DFT results

We ran HSE06@PBE on a sheet of AuAlSe2 (Pmn21) (4 layers) and found that its calculated Eg is 1.05 eV.
We ran PBE0@PBE on a free-standing 2D crystal of orthorhombic germanium monosulfide (Pnma, no. 62) (2-layer stack) and found that its calculated Eg is 2.79 eV. Experiment gives GeS (Pnma) a band gap of 1.6 eV (nanostructure, 60 layers, absorption edge).
We ran DFT-PBE on InGa2As3(100) (Imm2, no. 44) (t_film = 8.1 Å) and found that its calculated Eg is 1.01 eV.
We ran DFT-PBE on rock-salt zinc oxide(001) (t_film = 6.4 Å) and found that its calculated Eg is 0.62 eV. Experimentally, bulk ZnO (phase not stated) has a band gap of 3.37 eV (intrinsic ZnO).